Simulation summary

Q: What does PET-OMAD-S (machine-learned potential) give for In2Ga5N6Sb [R3m] (remark: without LO-TO splitting)?
A: The highest zone-center phonon frequency is 701 cm⁻¹.

Task: estimate the PET-OMat-S (machine-learned potential) result for TaV2SiC4 [P3m1] (-1% (10-10) biaxial strain) (remark: without LO-TO splitting).
Answer: highest zone-center phonon frequency 741 cm⁻¹

Task: estimate the PET-OMAD-S (machine-learned potential) result for LiHfPtTl [F-43m] (remark: without LO-TO splitting).
Answer: highest zone-center phonon frequency 356 cm⁻¹

Q: What does PET-OMat-S (machine-learned potential) give for Y2In3Ga3Sb8 [P3m1] (remark: without LO-TO splitting)?
A: The highest zone-center phonon frequency is 198 cm⁻¹.

Q: What does HSE06+D3(BJ) give for β-V2O5 [P21/m] (+2.4% biaxial strain in the (001) plane, other dimensions held) (remark: without LO-TO splitting)?
A: The highest zone-center phonon frequency is 1152 cm⁻¹.
When unstrained V2O5 (P21/m) is measured, the highest zone-centre phonon is 1017 cm⁻¹ (powder, Raman spectroscopy).

Q: What does GGA-PBEsol give for Ni2B [I4/mcm] (at 8 GPa) (remark: without LO-TO splitting)?
A: The highest zone-center phonon frequency is 526 cm⁻¹.

Task: estimate the LDA result for AgSn2Te3 [Immm] (uniaxial [010] strain of +2%) (remark: without LO-TO splitting).
Answer: highest zone-center phonon frequency 125 cm⁻¹

Q: What does GGA-PBEsol give for LuGaO3 [R32] (remark: without LO-TO splitting)?
A: The highest zone-center phonon frequency is 624 cm⁻¹.